GeP in #12 | PBE0@PBE | calculated min. direct gap 1.349 eV [experiment: band gap 0.9 eV]
BaSrTi2O6 in #225 | PBEsol | mean clamped-ion dielectric constant 6.571 | mean long-wavelength refractive index 2.563 | double refraction (ne − no) 0.000 [experiment: Ba0.5Sr0.5TiO3 (alloy, Pm-3m): electronic permittivity 5.72 (298 K, square of refractive index, film deposited at 40% OMR, refractive index squared), refractive index 2.45 (film, at 470 nm, 298 K)]
C1b MnPtSb, (110) surface, 6.6 Å film | r2SCAN (remark: doubtful: it includes the strain energy of another functional's geometry) | surface formation energy 1.13 J/m2
Ga4PbSi in R3m, Sn substituting for Ga (site 3 of 4), 6.25% Sn | PBEsol | density of states N(E) averaged over approximately EF ± 0.4 eV 0.432 states/eV per atom
Mn in #213, (001) surface, 5.9 Å film | LDA (remark: doubtful) | mean nearest-neighbour (NN) spacing 2.196 Å | geometric slab thickness excluding atomic radii 5.019 Å | minimum interatomic distance 2.096 Å
LiAgTa2O6 in #155 | LDA | volume per atom 11.0 Å³ per atom
Si2CGe in R3m, (11-20) surface, 6.7 Å film | PBE+D3(BJ) (remark: doubtful) | density of states N(E) averaged over approximately EF ± 0.2 eV 0.314 states/eV per atom
Cd2SeS in #115 | PBE | mass density 4.997 g cm⁻³ | mean nearest-neighbour (NN) spacing 2.606 Å | S–neighbour distance averaged over the 4 closest atoms 2.585 Å | Se–neighbour distance averaged over the 4 closest atoms 2.669 Å